Relaxed structures from a DFT study of Sr on Ga's site in Ga2O3 (R-3c)

They can include metastable forms and reference structures, such as a clean host or a free molecule. Learned potentials proposed many of the starting structures, and made any amorphous part.

A periodic cell (Ga31O48Sr, charge -1), relaxed in HSE06:
80
Lattice="-4.9855 -8.6352 0 -9.971 0 0 -4.9855 -2.8784 -8.9624" pbc="T T T"
Ga -14.955 -8.637 -8.665
Ga -9.974 -8.552 -8.688
Ga -12.386 -4.355 -8.688
Ga -7.545 -4.365 -8.688
O -8.781 -9.726 -7.88
O -9.184 -7.009 -7.852
O -11.447 -5.812 -7.854
O -13.996 -4.804 -7.88
O -9.275 -4.448 -7.852
O -7.127 -2.742 -7.88
O -14.072 -10.036 -7.809
O -11.689 -8.781 -7.832
O -16.608 -8.699 -7.809
O -14.185 -7.172 -7.808
O -6.486 -5.735 -7.831
O -11.73 -2.751 -7.832
Sr -4.984 -2.882 -7.416
Ga -12.462 -7.218 -7.018
Ga -7.457 -7.186 -7.018
Ga -9.988 -2.869 -7.018
Ga -12.503 -10.086 -6.405
Ga -17.436 -10.036 -6.405
Ga -14.926 -5.79 -6.405
Ga -9.969 -5.758 -6.43
O -15.714 -10.202 -5.571
O -13.222 -8.515 -5.57
O -8.225 -8.479 -5.566
O -15.93 -7.198 -5.569
O -10.944 -7.199 -5.6
O -13.195 -5.913 -5.567
O -8.234 -5.883 -5.6
O -10.732 -4.196 -5.601
O -8.489 -2.888 -5.565
O -10.808 -10.155 -5.524
O -5.745 -4.288 -5.524
O -13.357 -2.836 -5.524
Ga -14.955 -8.637 -4.775
Ga -9.983 -8.639 -4.781
Ga -12.458 -4.308 -4.781
Ga -7.468 -4.33 -4.78
Ga -4.984 -2.88 -4.301
Ga -12.462 -7.189 -4.178
Ga -7.483 -7.202 -4.178
Ga -9.962 -2.883 -4.178
O -9.23 -7.315 -3.372
O -11.688 -5.615 -3.372
O -8.988 -4.34 -3.374
O -3.989 -4.294 -3.376
O -6.704 -3.031 -3.375
O -4.255 -1.31 -3.376
O -11.519 -8.618 -3.309
O -6.492 -8.636 -3.343
O -14.199 -7.327 -3.342
O -6.717 -5.669 -3.309
O -11.669 -2.982 -3.307
O -9.215 -1.306 -3.342
Ga -4.949 -5.738 -2.557
Ga -7.476 -1.48 -2.557
Ga -2.524 -1.42 -2.557
Ga -9.969 -5.758 -2.537
Ga -10.001 -8.632 -1.974
Ga -7.464 -4.35 -1.974
Ga -12.441 -4.293 -1.974
Ga -14.954 -8.637 -1.948
O -8.277 -8.774 -1.196
O -13.425 -5.716 -1.196
O -8.206 -2.789 -1.199
O -10.741 -7.063 -1.128
O -8.456 -5.775 -1.127
O -5.726 -4.452 -1.129
O -10.711 -4.441 -1.128
O -3.253 -2.74 -1.127
O -5.972 -1.452 -1.128
O -13.255 -8.759 -1.04
O -5.729 -7.108 -1.039
O -10.922 -1.412 -1.038
Ga -7.531 -7.224 -0.295
Ga -12.458 -7.137 -0.295
Ga -9.917 -2.914 -0.295
Ga -4.983 -2.88 -0.302

A periodic cell (Ga31O48Sr, net moment 1 μB), relaxed in HSE06 with forces of up to 0.19 eV/Å left:
80
Lattice="-4.9855 -8.6352 0 -9.971 0 0 -4.9855 -2.8784 -8.9624" pbc="T T T"
Ga -14.947 -8.653 -8.72
Ga -9.989 -8.502 -8.738
Ga -12.398 -4.381 -8.675
Ga -7.539 -4.36 -8.677
O -8.627 -9.616 -7.89
O -9.199 -7.007 -7.852
O -11.463 -5.826 -7.854
O -14.029 -4.796 -7.873
O -9.28 -4.453 -7.855
O -7.101 -2.742 -7.862
O -14.089 -10.035 -7.82
O -11.67 -8.781 -7.837
O -16.692 -8.699 -7.756
O -14.228 -7.192 -7.811
O -6.505 -5.749 -7.83
O -11.746 -2.739 -7.838
Sr -4.927 -2.809 -7.453
Ga -12.484 -7.234 -7.016
Ga -7.505 -7.126 -6.959
Ga -9.985 -2.878 -7.026
Ga -12.49 -10.105 -6.394
Ga -14.942 -5.771 -6.408
Ga -9.999 -5.756 -6.429
Ga -17.394 -10.068 -6.295
O -15.683 -10.196 -5.561
O -13.213 -8.525 -5.579
O -8.222 -8.488 -5.551
O -15.938 -7.198 -5.571
O -10.949 -7.201 -5.592
O -13.207 -5.925 -5.574
O -8.258 -5.883 -5.582
O -5.752 -4.263 -5.553
O -10.741 -4.189 -5.607
O -8.494 -2.893 -5.568
O -10.787 -10.149 -5.535
O -13.36 -2.849 -5.526
Ga -14.938 -8.624 -4.765
Ga -9.984 -8.635 -4.772
Ga -12.461 -4.328 -4.78
Ga -7.467 -4.325 -4.789
Ga -4.99 -2.88 -4.306
Ga -12.454 -7.197 -4.188
Ga -7.482 -7.208 -4.157
Ga -9.957 -2.886 -4.173
O -9.231 -7.325 -3.365
O -11.69 -5.623 -3.372
O -8.983 -4.34 -3.372
O -3.986 -4.297 -3.39
O -6.705 -3.037 -3.382
O -4.252 -1.317 -3.371
O -11.524 -8.622 -3.297
O -6.491 -8.642 -3.334
O -14.196 -7.336 -3.343
O -6.709 -5.672 -3.313
O -11.666 -2.989 -3.31
O -9.212 -1.308 -3.339
Ga -9.963 -5.757 -2.564
Ga -4.94 -5.736 -2.587
Ga -7.475 -1.498 -2.562
Ga -2.523 -1.435 -2.544
Ga -14.976 -8.653 -1.958
Ga -9.986 -8.652 -1.981
Ga -7.465 -4.352 -1.979
Ga -12.444 -4.294 -1.98
O -8.271 -8.779 -1.185
O -13.418 -5.737 -1.206
O -5.716 -4.438 -1.154
O -8.212 -2.796 -1.191
O -10.732 -7.067 -1.128
O -8.446 -5.789 -1.137
O -10.719 -4.464 -1.117
O -3.252 -2.747 -1.127
O -5.987 -1.444 -1.123
O -13.292 -8.786 -1.024
O -5.699 -7.117 -0.996
O -10.932 -1.425 -1.037
Ga -12.448 -7.221 -0.42
Ga -7.524 -7.233 -0.282
Ga -9.93 -2.921 -0.293
Ga -4.983 -2.86 -0.308

A periodic cell (Ga31O48Sr, charge +2, net moment 1 μB), relaxed in HSE06 with forces of up to 0.20 eV/Å left:
80
Lattice="-4.9855 -8.6352 0 -9.971 0 0 -4.9855 -2.8784 -8.9624" pbc="T T T"
Ga -7.62 -4.349 -8.768
Ga -14.932 -8.537 -8.708
Ga -9.948 -8.546 -8.67
Ga -12.258 -4.252 -8.657
O -8.759 -9.816 -7.941
O -9.142 -7.014 -7.876
O -11.437 -5.799 -7.865
O -9.266 -4.474 -7.858
O -11.558 -2.647 -7.927
O -7.431 -2.578 -7.934
O -11.687 -8.764 -7.834
O -16.562 -8.618 -7.841
O -14.194 -6.922 -7.812
O -6.421 -5.597 -7.815
O -14.106 -9.999 -7.673
Sr -5.221 -2.862 -7.606
O -13.497 -4.254 -7.112
Ga -12.439 -7.2 -7.015
Ga -7.424 -7.121 -7.021
Ga -9.965 -2.947 -6.944
Ga -17.348 -9.981 -6.603
Ga -9.964 -5.813 -6.442
Ga -12.508 -10.042 -6.294
Ga -14.934 -5.789 -6.242
O -13.284 -3.281 -6.057
O -15.76 -10.235 -5.569
O -10.784 -10.226 -5.566
O -13.27 -8.522 -5.558
O -8.2 -8.548 -5.617
O -15.947 -7.212 -5.552
O -10.941 -7.244 -5.612
O -8.236 -5.925 -5.603
O -10.7 -4.253 -5.584
O -13.201 -6.02 -5.491
O -5.809 -4.263 -5.509
O -8.492 -2.899 -5.535
Ga -14.996 -8.676 -4.76
Ga -9.948 -8.681 -4.85
Ga -12.407 -4.445 -4.749
Ga -7.539 -4.381 -4.743
Ga -7.488 -7.231 -4.183
Ga -9.977 -2.899 -4.156
Ga -5.155 -2.933 -4.232
Ga -12.481 -7.262 -4.149
O -4.015 -4.284 -3.45
O -4.266 -1.395 -3.515
O -9.233 -7.356 -3.395
O -11.714 -5.654 -3.359
O -11.726 -3.001 -3.376
O -11.522 -8.662 -3.313
O -6.508 -8.668 -3.338
O -14.225 -7.353 -3.315
O -6.753 -5.685 -3.282
O -9.01 -4.344 -3.322
O -6.8 -3.03 -3.302
O -9.247 -1.336 -3.306
Ga -2.602 -1.435 -2.669
Ga -9.989 -5.794 -2.588
Ga -4.968 -5.732 -2.582
Ga -7.517 -1.45 -2.496
Ga -14.951 -8.641 -1.972
Ga -10.026 -8.617 -1.995
Ga -12.472 -4.293 -1.994
Ga -7.49 -4.292 -1.918
O -8.274 -8.775 -1.274
O -10.714 -7.024 -1.159
O -13.45 -5.701 -1.224
O -10.743 -4.428 -1.158
O -3.249 -2.726 -1.177
O -5.944 -1.458 -1.151
O -8.482 -5.727 -1.073
O -5.737 -4.46 -1.138
O -13.238 -8.775 -1.021
O -5.702 -7.13 -1.018
O -8.253 -2.714 -1.02
O -10.868 -1.326 -0.889
Ga -7.475 -7.164 -0.474
Ga -12.453 -7.12 -0.401
Ga -10.023 -2.929 -0.356
Ga -4.986 -2.904 -0.318

A periodic cell (Ga31O48Sr, charge +3), relaxed in DD-RSH-CAM with forces of up to 0.25 eV/Å left:
80
Lattice="-4.9855 -8.6352 0 -9.971 0 0 -4.9855 -2.8784 -8.9624" pbc="T T T"
Ga -14.982 -8.452 -8.786
Ga -7.646 -4.402 -8.823
Ga -9.939 -8.53 -8.659
Ga -12.276 -4.236 -8.648
O -12.618 -11.011 -7.88
O -8.767 -9.832 -7.943
O -9.134 -7.011 -7.862
O -11.555 -2.645 -7.914
O -13.899 -10.36 -7.801
O -11.672 -8.736 -7.835
O -16.537 -8.628 -7.833
O -14.205 -6.928 -7.823
O -11.434 -5.773 -7.85
O -6.434 -5.577 -7.81
O -9.235 -4.485 -7.849
Sr -5.333 -2.801 -7.564
O -13.564 -4.202 -7.144
Ga -12.438 -7.194 -7.032
Ga -7.418 -7.126 -7.003
Ga -10.016 -3.018 -6.892
Ga -17.349 -9.985 -6.613
Ga -9.957 -5.841 -6.437
Ga -14.939 -5.767 -6.235
Ga -12.496 -10.025 -6.087
O -13.297 -3.279 -6.07
O -15.734 -10.233 -5.594
O -8.194 -8.55 -5.613
O -13.317 -8.506 -5.577
O -15.955 -7.194 -5.555
O -10.95 -7.247 -5.596
O -8.239 -5.929 -5.583
O -10.695 -4.271 -5.573
O -10.773 -10.211 -5.512
O -13.202 -6.006 -5.517
O -5.821 -4.25 -5.48
O -8.483 -2.902 -5.5
Ga -9.934 -8.655 -4.811
Ga -12.418 -4.437 -4.765
Ga -15.028 -8.66 -4.747
Ga -7.543 -4.391 -4.709
Ga -12.493 -7.237 -4.157
Ga -7.488 -7.214 -4.19
Ga -5.163 -2.929 -4.188
Ga -9.978 -2.882 -4.135
O -4.016 -4.278 -3.45
O -4.281 -1.372 -3.485
O -9.225 -7.35 -3.371
O -11.723 -5.635 -3.367
O -11.735 -2.982 -3.392
O -6.514 -8.656 -3.339
O -11.529 -8.633 -3.306
O -14.235 -7.338 -3.323
O -6.761 -5.677 -3.259
O -9.014 -4.331 -3.311
O -6.809 -3.006 -3.274
O -9.249 -1.32 -3.296
Ga -2.61 -1.421 -2.688
Ga -10.002 -5.781 -2.614
Ga -4.968 -5.72 -2.569
Ga -7.514 -1.416 -2.465
Ga -14.942 -8.632 -1.975
Ga -10.027 -8.602 -1.976
Ga -12.491 -4.285 -2.018
Ga -7.494 -4.252 -1.911
O -8.254 -8.758 -1.246
O -13.454 -5.689 -1.218
O -10.761 -4.377 -1.17
O -3.274 -2.724 -1.201
O -10.713 -6.99 -1.145
O -8.501 -5.692 -1.067
O -5.742 -4.447 -1.131
O -5.947 -1.432 -1.129
O -13.231 -8.758 -1.036
O -5.689 -7.13 -1.017
O -8.264 -2.685 -1.002
O -10.881 -1.283 -0.845
Ga -7.457 -7.109 -0.588
Ga -12.465 -7.114 -0.393
Ga -10.029 -2.892 -0.339
Ga -5.01 -2.895 -0.3

A periodic cell (Ga31O48Sr, charge +1), relaxed in DD-RSH-CAM with forces of up to 0.12 eV/Å left:
80
Lattice="-4.9855 -8.6352 0 -9.971 0 0 -4.9855 -2.8784 -8.9624" pbc="T T T"
Ga -15.025 -8.49 -8.816
Ga -7.641 -4.434 -8.789
Ga -9.938 -8.54 -8.659
Ga -12.415 -4.333 -8.664
O -12.551 -11.114 -7.856
O -8.788 -9.799 -7.885
O -14.048 -4.734 -7.852
O -13.826 -10.418 -7.794
O -11.685 -8.783 -7.845
O -16.571 -8.707 -7.832
O -14.188 -7.175 -7.833
O -9.169 -7.019 -7.84
O -11.457 -5.797 -7.85
O -6.525 -5.684 -7.841
O -9.269 -4.486 -7.838
O -11.704 -2.76 -7.816
Sr -5.224 -2.846 -7.467
Ga -12.46 -7.217 -7.049
Ga -7.432 -7.185 -7.008
Ga -10.064 -3.008 -6.903
Ga -17.467 -10.069 -6.415
Ga -9.96 -5.818 -6.425
Ga -14.919 -5.745 -6.382
Ga -12.484 -10.011 -6.101
O -15.699 -10.21 -5.599
O -13.28 -8.477 -5.565
O -8.209 -8.482 -5.578
O -15.935 -7.169 -5.589
O -10.962 -7.218 -5.594
O -13.195 -5.91 -5.575
O -8.239 -5.887 -5.574
O -10.717 -4.234 -5.567
O -10.779 -10.137 -5.493
O -5.777 -4.257 -5.52
O -13.39 -2.852 -5.543
O -8.474 -2.879 -5.502
Ga -15.009 -8.616 -4.767
Ga -9.951 -8.607 -4.754
Ga -12.473 -4.303 -4.795
Ga -7.477 -4.341 -4.742
Ga -4.979 -2.88 -4.29
Ga -12.478 -7.164 -4.17
Ga -7.483 -7.175 -4.203
Ga -9.961 -2.855 -4.126
O -6.492 -8.615 -3.356
O -9.222 -7.302 -3.365
O -11.7 -5.594 -3.369
O -8.984 -4.317 -3.355
O -3.982 -4.29 -3.386
O -6.708 -3.004 -3.352
O -4.265 -1.279 -3.383
O -11.522 -8.591 -3.303
O -14.212 -7.305 -3.34
O -6.725 -5.663 -3.278
O -11.679 -2.949 -3.309
O -9.216 -1.284 -3.32
Ga -9.98 -5.739 -2.607
Ga -4.939 -5.709 -2.558
Ga -2.548 -1.389 -2.615
Ga -7.464 -1.445 -2.509
Ga -14.922 -8.633 -1.973
Ga -10.01 -8.616 -1.967
Ga -12.463 -4.276 -1.991
Ga -7.461 -4.282 -1.982
O -8.254 -8.739 -1.209
O -13.425 -5.701 -1.181
O -10.721 -4.359 -1.158
O -8.22 -2.754 -1.17
O -3.308 -2.728 -1.168
O -10.71 -7.024 -1.096
O -8.488 -5.729 -1.127
O -5.739 -4.465 -1.12
O -5.973 -1.426 -1.111
O -13.238 -8.748 -1.044
O -5.682 -7.127 -1.026
O -10.955 -1.323 -0.954
Ga -7.442 -7.107 -0.541
Ga -12.456 -7.136 -0.288
Ga -5.041 -2.891 -0.298
Ga -9.933 -2.837 -0.275

A periodic cell (Ga31O48Sr, net moment 1 μB), relaxed in DD-RSH-CAM with forces of up to 0.16 eV/Å left:
80
Lattice="-4.9855 -8.6352 0 -9.971 0 0 -4.9855 -2.8784 -8.9624" pbc="T T T"
Ga -14.975 -8.647 -8.73
Ga -9.974 -8.563 -8.686
Ga -12.335 -4.376 -8.748
Ga -7.558 -4.339 -8.686
O -8.787 -9.754 -7.879
O -9.186 -7.01 -7.856
O -11.431 -5.796 -7.853
O -13.986 -4.991 -7.898
O -9.271 -4.43 -7.855
O -7.094 -2.714 -7.889
O -14.07 -9.995 -7.818
O -11.689 -8.755 -7.828
O -16.595 -8.682 -7.82
O -14.13 -7.088 -7.764
O -6.478 -5.727 -7.836
O -11.739 -2.773 -7.838
Sr -4.941 -2.97 -7.448
Ga -12.385 -7.202 -6.958
Ga -7.467 -7.181 -7.028
Ga -9.989 -2.848 -7.018
Ga -12.48 -10.08 -6.418
Ga -17.449 -10.035 -6.403
Ga -9.947 -5.734 -6.436
Ga -14.97 -5.815 -6.305
O -15.721 -10.204 -5.584
O -13.219 -8.508 -5.576
O -8.225 -8.474 -5.576
O -15.935 -7.227 -5.561
O -10.933 -7.179 -5.589
O -8.221 -5.879 -5.606
O -10.727 -4.191 -5.596
O -8.488 -2.874 -5.581
O -10.786 -10.162 -5.547
O -13.205 -5.906 -5.549
O -5.75 -4.288 -5.522
O -13.357 -2.853 -5.532
Ga -14.949 -8.658 -4.764
Ga -9.978 -8.643 -4.791
Ga -12.45 -4.309 -4.77
Ga -7.483 -4.318 -4.775
Ga -4.982 -2.875 -4.31
Ga -12.468 -7.187 -4.163
Ga -7.486 -7.205 -4.181
Ga -9.97 -2.883 -4.198
O -9.232 -7.319 -3.375
O -11.693 -5.612 -3.368
O -8.992 -4.336 -3.38
O -3.993 -4.292 -3.375
O -6.708 -3.036 -3.391
O -4.261 -1.304 -3.388
O -11.526 -8.622 -3.312
O -6.497 -8.639 -3.343
O -14.203 -7.325 -3.335
O -6.722 -5.668 -3.31
O -11.668 -2.977 -3.297
O -9.221 -1.306 -3.349
Ga -9.969 -5.761 -2.566
Ga -7.479 -1.494 -2.589
Ga -2.544 -1.413 -2.567
Ga -4.956 -5.73 -2.545
Ga -14.959 -8.614 -1.965
Ga -10.005 -8.63 -1.987
Ga -12.463 -4.296 -1.989
Ga -7.46 -4.35 -1.983
O -8.283 -8.768 -1.197
O -13.429 -5.718 -1.192
O -8.224 -2.785 -1.221
O -10.76 -7.065 -1.14
O -8.471 -5.76 -1.118
O -5.727 -4.451 -1.127
O -10.716 -4.445 -1.132
O -3.238 -2.732 -1.126
O -5.964 -1.468 -1.15
O -13.279 -8.784 -1.005
O -5.733 -7.097 -1.044
O -10.921 -1.376 -1.028
Ga -9.99 -2.885 -0.416
Ga -7.526 -7.213 -0.299
Ga -12.473 -7.146 -0.292
Ga -4.962 -2.892 -0.301

A periodic cell (Ga31O48Sr, charge -1), relaxed in DD-RSH-CAM:
80
Lattice="-4.9855 -8.6352 0 -9.971 0 0 -4.9855 -2.8784 -8.9624" pbc="T T T"
Ga -14.955 -8.637 -8.664
Ga -9.971 -8.554 -8.692
Ga -12.388 -4.357 -8.693
Ga -7.546 -4.361 -8.692
O -8.777 -9.731 -7.89
O -9.186 -7.01 -7.851
O -11.447 -5.809 -7.853
O -14.002 -4.805 -7.89
O -9.273 -4.45 -7.851
O -7.125 -2.737 -7.89
O -14.073 -10.038 -7.811
O -11.689 -8.78 -7.832
O -16.61 -8.697 -7.811
O -14.182 -7.171 -7.81
O -6.487 -5.735 -7.832
O -11.729 -2.752 -7.832
Sr -4.984 -2.883 -7.4
Ga -12.46 -7.219 -7.015
Ga -7.458 -7.184 -7.015
Ga -9.989 -2.869 -7.015
Ga -12.505 -10.085 -6.41
Ga -17.435 -10.035 -6.41
Ga -14.926 -5.792 -6.41
Ga -9.969 -5.758 -6.434
O -15.712 -10.201 -5.572
O -13.224 -8.514 -5.572
O -8.224 -8.478 -5.568
O -15.93 -7.2 -5.571
O -10.944 -7.198 -5.599
O -13.195 -5.914 -5.568
O -8.234 -5.884 -5.599
O -10.731 -4.196 -5.6
O -8.49 -2.888 -5.567
O -10.813 -10.152 -5.514
O -5.745 -4.295 -5.514
O -13.351 -2.833 -5.514
Ga -14.955 -8.637 -4.771
Ga -9.983 -8.637 -4.776
Ga -12.456 -4.309 -4.776
Ga -7.47 -4.331 -4.775
Ga -4.984 -2.88 -4.3
Ga -12.463 -7.189 -4.183
Ga -7.483 -7.202 -4.183
Ga -9.962 -2.882 -4.183
O -9.23 -7.315 -3.371
O -11.688 -5.615 -3.372
O -8.987 -4.34 -3.373
O -3.985 -4.296 -3.376
O -6.707 -3.033 -3.375
O -4.256 -1.306 -3.376
O -11.518 -8.618 -3.308
O -6.492 -8.637 -3.344
O -14.2 -7.327 -3.343
O -6.717 -5.668 -3.308
O -11.67 -2.982 -3.306
O -9.214 -1.305 -3.343
Ga -4.946 -5.737 -2.554
Ga -7.476 -1.482 -2.554
Ga -2.527 -1.419 -2.553
Ga -9.969 -5.757 -2.533
Ga -14.955 -8.637 -1.95
Ga -10.003 -8.632 -1.978
Ga -7.463 -4.352 -1.977
Ga -12.44 -4.291 -1.977
O -8.28 -8.775 -1.198
O -13.424 -5.713 -1.198
O -8.205 -2.791 -1.201
O -10.74 -7.062 -1.127
O -8.457 -5.775 -1.126
O -5.724 -4.454 -1.127
O -10.71 -4.442 -1.128
O -3.252 -2.738 -1.125
O -5.974 -1.453 -1.125
O -13.255 -8.76 -1.041
O -5.728 -7.108 -1.04
O -10.923 -1.412 -1.04
Ga -7.531 -7.224 -0.295
Ga -12.457 -7.136 -0.294
Ga -9.917 -2.915 -0.295
Ga -4.983 -2.88 -0.295

A periodic cell (Ga31O48Sr, net moment 1 μB), relaxed in DD-RSH-CAM with forces of up to 0.20 eV/Å left:
80
Lattice="-4.9855 -8.6352 0 -9.971 0 0 -4.9855 -2.8784 -8.9624" pbc="T T T"
Ga -14.939 -8.654 -8.727
Ga -9.981 -8.503 -8.744
Ga -12.4 -4.384 -8.68
Ga -7.54 -4.358 -8.683
O -8.608 -9.619 -7.901
O -11.464 -5.822 -7.852
O -14.035 -4.796 -7.885
O -9.276 -4.453 -7.853
O -7.101 -2.735 -7.873
O -14.091 -10.038 -7.826
O -11.666 -8.779 -7.839
O -14.223 -7.195 -7.817
O -9.205 -7.005 -7.849
O -6.509 -5.745 -7.823
O -11.742 -2.748 -7.836
O -16.703 -8.692 -7.748
Sr -4.919 -2.797 -7.439
Ga -12.483 -7.236 -7.016
Ga -7.514 -7.12 -6.95
Ga -9.988 -2.878 -7.026
Ga -12.495 -10.101 -6.399
Ga -14.94 -5.777 -6.414
Ga -10.004 -5.755 -6.432
Ga -17.394 -10.066 -6.296
O -15.687 -10.195 -5.56
O -13.217 -8.524 -5.582
O -15.94 -7.2 -5.571
O -10.951 -7.201 -5.589
O -13.206 -5.924 -5.577
O -8.26 -5.883 -5.583
O -10.741 -4.188 -5.605
O -8.493 -2.893 -5.571
O -10.794 -10.149 -5.524
O -8.225 -8.489 -5.545
O -5.75 -4.27 -5.542
O -13.353 -2.844 -5.512
Ga -14.939 -8.624 -4.763
Ga -9.986 -8.634 -4.766
Ga -12.459 -4.329 -4.774
Ga -7.468 -4.326 -4.785
Ga -4.989 -2.881 -4.303
Ga -12.456 -7.198 -4.194
Ga -7.48 -7.211 -4.157
Ga -9.957 -2.884 -4.178
O -9.232 -7.324 -3.364
O -11.689 -5.624 -3.374
O -8.983 -4.341 -3.372
O -3.981 -4.299 -3.39
O -6.708 -3.04 -3.383
O -4.253 -1.313 -3.37
O -11.524 -8.622 -3.294
O -6.491 -8.644 -3.33
O -14.197 -7.335 -3.347
O -6.709 -5.674 -3.31
O -11.666 -2.989 -3.306
O -9.211 -1.308 -3.34
Ga -9.964 -5.757 -2.563
Ga -4.936 -5.734 -2.589
Ga -7.475 -1.503 -2.562
Ga -2.527 -1.434 -2.538
Ga -14.975 -8.654 -1.962
Ga -9.987 -8.652 -1.984
Ga -7.463 -4.356 -1.982
Ga -12.441 -4.292 -1.981
O -8.274 -8.778 -1.186
O -13.419 -5.736 -1.218
O -8.209 -2.801 -1.194
O -10.735 -7.066 -1.127
O -8.447 -5.79 -1.138
O -10.717 -4.466 -1.115
O -5.713 -4.44 -1.148
O -3.253 -2.746 -1.124
O -5.988 -1.447 -1.122
O -13.29 -8.785 -1.031
O -5.697 -7.12 -0.996
O -10.931 -1.424 -1.036
Ga -12.452 -7.225 -0.426
Ga -7.521 -7.232 -0.285
Ga -9.929 -2.922 -0.292
Ga -4.982 -2.859 -0.3

A periodic cell (Ga31O48Sr, charge +2, net moment 1 μB), relaxed in DD-RSH-CAM with forces of up to 0.31 eV/Å left:
80
Lattice="-4.9855 -8.6352 0 -9.971 0 0 -4.9855 -2.8784 -8.9624" pbc="T T T"
Ga -7.61 -4.32 -8.768
Ga -14.95 -8.51 -8.737
Ga -9.946 -8.538 -8.68
Ga -12.25 -4.251 -8.653
O -8.748 -9.811 -7.961
O -7.441 -2.558 -7.955
O -9.142 -7.012 -7.873
O -11.427 -5.796 -7.858
O -9.256 -4.477 -7.858
O -11.554 -2.648 -7.92
O -11.682 -8.752 -7.832
O -16.562 -8.604 -7.84
O -14.193 -6.923 -7.818
O -6.418 -5.6 -7.813
O -14.172 -9.952 -7.608
Sr -5.229 -2.848 -7.567
O -13.5 -4.258 -7.132
Ga -12.436 -7.198 -7.014
Ga -7.424 -7.112 -7.016
Ga -9.974 -2.976 -6.924
Ga -17.328 -9.962 -6.626
Ga -9.962 -5.824 -6.444
Ga -12.514 -10.054 -6.309
Ga -14.937 -5.796 -6.247
O -13.268 -3.316 -6.078
O -15.754 -10.235 -5.57
O -8.202 -8.554 -5.622
O -13.266 -8.534 -5.552
O -10.94 -7.248 -5.609
O -8.235 -5.93 -5.6
O -10.697 -4.261 -5.581
O -10.799 -10.225 -5.549
O -15.946 -7.214 -5.548
O -13.204 -6.027 -5.501
O -5.807 -4.273 -5.491
O -8.498 -2.907 -5.534
Ga -9.947 -8.685 -4.845
Ga -12.41 -4.457 -4.756
Ga -14.994 -8.676 -4.749
Ga -7.543 -4.386 -4.735
Ga -12.483 -7.27 -4.163
Ga -7.486 -7.235 -4.191
Ga -9.977 -2.899 -4.153
Ga -5.173 -2.938 -4.219
O -4.274 -1.4 -3.52
O -9.233 -7.36 -3.397
O -11.717 -5.655 -3.367
O -4.015 -4.284 -3.45
O -11.729 -3.002 -3.38
O -11.524 -8.659 -3.302
O -6.508 -8.672 -3.34
O -14.224 -7.357 -3.317
O -6.756 -5.686 -3.279
O -9.01 -4.35 -3.322
O -6.809 -3.035 -3.29
O -9.249 -1.337 -3.301
Ga -2.614 -1.434 -2.674
Ga -9.994 -5.798 -2.598
Ga -4.966 -5.735 -2.576
Ga -7.517 -1.45 -2.482
Ga -14.948 -8.644 -1.97
Ga -10.032 -8.617 -2.003
Ga -12.475 -4.283 -2.007
Ga -7.489 -4.298 -1.915
O -8.277 -8.78 -1.289
O -10.714 -7.018 -1.162
O -13.444 -5.696 -1.232
O -10.742 -4.419 -1.164
O -3.239 -2.716 -1.172
O -8.478 -5.743 -1.063
O -5.732 -4.455 -1.134
O -5.941 -1.455 -1.143
O -13.226 -8.778 -1.03
O -5.689 -7.121 -1.032
O -8.253 -2.717 -1.022
O -10.853 -1.317 -0.873
Ga -7.453 -7.177 -0.488
Ga -12.458 -7.122 -0.416
Ga -10.023 -2.923 -0.351
Ga -4.978 -2.898 -0.309
